Formula	Symmetry	expt.	Theory	Remark	Result
B1 RbF	-	shear modulus = 12.84 GPa (NaCl structure, polycrystal, 298 K, Voigt-Reuss-Hill average of single-crystal constants, from single-crystal elastic constants), Young's modulus = 33.35 GPa (NaCl structure, polycrystal, 298 K, Voigt-Reuss-Hill average of single-crystal constants, from single-crystal elastic constants), Poisson's ratio = 0.303 (rock salt, single crystal, 300 K, Hill average from single-crystal constants, ultrasonic pulse), C11 = 55.25 GPa (300 K), C12 = 14.49 GPa (NaCl type, single crystal, 300 K, adiabatic)	BLYP	-	G_iso 13.0 GPa; polycrystalline Young's modulus E 32.9 GPa; polycrystalline Poisson's ratio ν 0.265; second-order elastic constant C11 45.5 GPa; second-order elastic constant C12 12.2 GPa; second-order elastic constant C13 12.2 GPa
body-centered cubic Li	-	shear modulus = 4.2 GPa (β (bcc, A2)), Young's modulus = 11.47 GPa, Poisson's ratio = 0.362 (bcc, 298 K, annealed), C11 = 13.5 GPa (bcc, 298 K), C12 = 11.4 GPa (single crystal, 298 K, adiabatic)	r²SCAN+D4	-	G_iso 4.55 GPa; polycrystalline Young's modulus E 12.2 GPa; polycrystalline Poisson's ratio ν 0.345; second-order elastic constant C11 14.3 GPa; second-order elastic constant C12 12.5 GPa; second-order elastic constant C13 12.5 GPa
inverse spinel CoFe2O4	Imma	CoFe2O4 (Fd-3m): Poisson's ratio = 0.307 (polycrystal, 95% dense, ultrasonic longitudinal and transverse speeds)	revPBE+D3	D3 may have made this false	G_iso 56.2 GPa; polycrystalline Young's modulus E 152 GPa; polycrystalline Poisson's ratio ν 0.353
phenakite (Be2SiO4)	-	shear modulus = 98.9 GPa (isotropic average of measured elastic constants), C11 = 341.9 GPa (phenacite, single crystal, 298 K), C12 = 148 GPa (phenacite, single crystal, 298 K), C13 = 136 GPa	HSE06+D3	-	G_iso 105 GPa; polycrystalline Young's modulus E 267 GPa; polycrystalline Poisson's ratio ν 0.274; second-order elastic constant C11 342 GPa; second-order elastic constant C12 148 GPa; second-order elastic constant C13 95.7 GPa
YCu2	Imma	-	BLYP	-	G_iso 18.6 GPa; polycrystalline Young's modulus E 51.6 GPa; polycrystalline Poisson's ratio ν 0.384; second-order elastic constant C11 113 GPa; second-order elastic constant C12 83.4 GPa; second-order elastic constant C13 51.0 GPa
half-Heusler HfCoSb	F-43m	Young's modulus = 192 GPa (half-Heusler, polycrystal, PEM)	vdW-DF2	-	G_iso 65.4 GPa; polycrystalline Young's modulus E 165 GPa; polycrystalline Poisson's ratio ν 0.263; second-order elastic constant C11 218 GPa; second-order elastic constant C12 65.5 GPa; second-order elastic constant C13 65.5 GPa
NaI	Fm-3m	shear modulus = 8.5 GPa (cubic, polycrystal, 293 K), Young's modulus = 22 GPa, Poisson's ratio = 0.271 (rock salt, single crystal, 295 K, Hill average of single-crystal constants, ultrasonic pulse), C11 = 29.31 GPa (single crystal, 293 K, ultrasonic), C12 = 9.12 GPa (cubic, single crystal)	rev-vdW-DF2	-	G_iso 9.81 GPa; polycrystalline Young's modulus E 24.7 GPa; polycrystalline Poisson's ratio ν 0.257; second-order elastic constant C11 36.4 GPa; second-order elastic constant C12 7.2 GPa; second-order elastic constant C13 7.2 GPa
La2Zr2O7	Fd-3m	shear modulus = 94.2 GPa (pyrochlore, ceramic, 298 K, fully dense value, ultrasonic pulse-echo), Young's modulus = 236.2 GPa (polycrystal, 95.5% dense, pulse-echo), Poisson's ratio = 0.28	revPBE	-	G_iso 79.9 GPa; polycrystalline Young's modulus E 203 GPa; polycrystalline Poisson's ratio ν 0.272; second-order elastic constant C11 254 GPa; second-order elastic constant C12 96.4 GPa; second-order elastic constant C13 96.4 GPa
YNi2B2C	I4/mmm	C11 = 294 GPa (single crystal, 300 K, resonant ultrasound spectroscopy), C12 = 143.9 GPa (77 K, ultrasonic phase method), C13 = 125 GPa (single crystal, 300 K, resonant ultrasound spectroscopy)	PBEsol	-	G_iso 79.7 GPa; polycrystalline Young's modulus E 211 GPa; polycrystalline Poisson's ratio ν 0.324; second-order elastic constant C11 303 GPa; second-order elastic constant C12 151 GPa; second-order elastic constant C13 151 GPa
pyrite-type NiS2	Pa-3	-	r²SCAN+D3	-	G_iso 73.7 GPa; polycrystalline Young's modulus E 177 GPa; polycrystalline Poisson's ratio ν 0.199; second-order elastic constant C11 202 GPa; second-order elastic constant C12 45.9 GPa; second-order elastic constant C13 45.9 GPa
β-FeB	-	Young's modulus = 588.4 GPa (orthorhombic), Poisson's ratio = 0.15	BEEF-vdW	-	G_iso 155 GPa; polycrystalline Young's modulus E 386 GPa; polycrystalline Poisson's ratio ν 0.244; second-order elastic constant C11 392 GPa; second-order elastic constant C12 177 GPa; second-order elastic constant C13 155 GPa
hcp Cd	P63/mmc	shear modulus = 24.8 GPa (single crystal, maximum over crystal directions), Young's modulus = 62.3 GPa (293 K, low reliability), Poisson's ratio = 0.3 (isotropic), C11 = 121 GPa (hexagonal, single crystal, 293 K, isothermal), C12 = 40.4 GPa (hcp, single crystal, 298 K), C13 = 39.9 GPa (hcp, single crystal, 300 K, adiabatic)	r²SCAN+rVV10	-	G_iso 26.4 GPa; polycrystalline Young's modulus E 68.3 GPa; polycrystalline Poisson's ratio ν 0.292; second-order elastic constant C11 136 GPa; second-order elastic constant C12 50.8 GPa; second-order elastic constant C13 37.4 GPa